When tetragonal Rh8CuNi [P4/mmm] is calculated with r2SCAN+rVV10, the calculated band gap is 0.0 eV.
We ran PBEsol on monoclinic AgGaSO [C2] (remark: doubtful: a label or description may not fit the structure that was computed) and found that its calculated band gap is 0.0 eV.
When orthorhombic Hg5SnSe5Te [Pmm2] is calculated with HSE06, the calculated band gap is 0.0 eV.
When CuCNS [P63mc] (+3.38% shear strain between [0001] and [11-20]) is calculated with PBEsol+D3(BJ), the calculated band gap is 2.3 eV. As measured, unstrained CuCNS (P63mc) has a band gap of 3.6 eV.
We ran HSE06 on rhombohedral GaAl3P3Bi [R3m] and found that its calculated band gap is 0.8 eV.
We ran MS-PBEl on rhombohedral LuCo [R-3m] and found that its calculated band gap is 0.0 eV.
When tetragonal RbLi2CrO4 [I-42m] (ferromagnetic (110) planes stacked antiferromagnetically) is calculated with vdW-DF-cx, the calculated band gap is 0.0 eV.
When monoclinic C2F4 [P21/c] (at 4 gigapascals) is calculated with PBEsol+D3, the calculated band gap is 5.1 eV.
We ran HSE06@PBE on rosiaite (PbSb2O6) (uniaxial [1-100] strain of +1.5%) and found that its calculated band gap is 3.0 eV. Experimentally, PbSb2O6 (P-31m) has an optical gap of 3.54 eV (taking the edge as indirect, at an unstated temperature, by diffuse reflectance, on a powder).
When hexagonal Ta2WMoSe8 [P-6m2] (uniaxial [11-20] strain of +0.8%) is calculated with SOGGA, the calculated band gap is 0.0 eV.
We ran HSE06 on orthorhombic Sn3GeO8 [Immm] and found that its calculated band gap is 2.8 eV.
When orthorhombic CH3Cl [Cmc21] is calculated with HSE06+D3, the calculated band gap is 7.2 eV.
When rhombohedral SrZrO3 [R-3c] is calculated with LDA, the calculated band gap is 3.6 eV.
We ran GW (G0W0 from HSE06) on orthorhombic Li2ZnGeS4 [Fmm2] and found that its calculated band gap is 4.3 eV. In the lab, Li2ZnGeS4 (β, monoclinic, Pc) shows a band gap of 3.49 eV.
We ran HSE06 on Sn6Ge5Si [P3m1] (-0.8% biaxial strain in the (0001) plane) and found that its calculated band gap is 0.0 eV.
We ran PBEsol on ilmenite-type MgGeO3 [R-3] (uniaxial [0001] strain of +0.5%) and found that its calculated band gap is 3.9 eV. Measurements on unstrained MgGeO3 (Pbca) find an optical gap of 5.68 eV (polycrystal, 295 K, diffuse reflectance).
When orthorhombic Mo3C [Pnma] is calculated with HSE06, the calculated band gap is 0.0 eV.
When orthorhombic AgAsF4 [Pmn21] is calculated with PBE0@PBE, the calculated band gap is 4.9 eV.
We ran r²SCAN on Ru5Ni [Cmmm] and found that its calculated band gap is 0.0 eV.
When trigonal SrNb2O6 [P-31m] is calculated with r²SCAN, the calculated band gap is 4.2 eV. When SrNb2O6 (P21/c) is measured, the band gap is 4.18 eV (powder, UV-vis diffuse reflectance absorption edge).
We ran ωB97X on tetragonal K2MoOCl5 [I4mm] (uniaxial [100] strain of -3%) and found that its calculated band gap is 7.7 eV.
When cubic MgTiFe4 [F-43m] (uniaxial [111] strain of +1%) is calculated with LDA, the calculated band gap is 0.0 eV.
We ran HSE03 on tetragonal Zr3Ga2 [P4/mbm] and found that its calculated band gap is 0.0 eV.
When GaBi5 [C2/c] (at 6 GPa) is calculated with TASK, the calculated band gap is 0.0 eV.
When monoclinic PbHfSiO5 [C2/c] (biaxially strained by -1.5% in the (100) plane) is calculated with LDA, the calculated band gap is 3.4 eV.
We ran HSE06 on orthorhombic BaAg2HfSe4 [I222] and found that its calculated band gap is 1.7 eV.
We ran PBEsol+D3(BJ) on trigonal Mg2HgCdSe4 [P3m1] and found that its calculated band gap is 0.8 eV.
We ran PBEsol+D3 on rhombohedral InGaMgO4 [R3m] and found that its calculated band gap is 2.0 eV.
We ran r2SCAN+rVV10 on tetragonal GeSn2Zn3O6 [P4mm] and found that its calculated band gap is 1.7 eV.
We ran r2SCAN+rVV10 on tetragonal HfNi4S4 [I-42m] and found that its calculated band gap is 0.0 eV.
We ran GW (G0W0 from PBEsol) on rhombohedral double perovskite Ba2BiTaO6 and found that its calculated band gap is 3.6 eV. Experimentally, Ba2BiTaO6 (R-3) has a band gap of 3.2 eV (film, 40 nm, optical absorption).
We ran PBEsol on TaNi2B4 [Immm] (at 1.5 GPa) and found that its calculated band gap is 0.0 eV.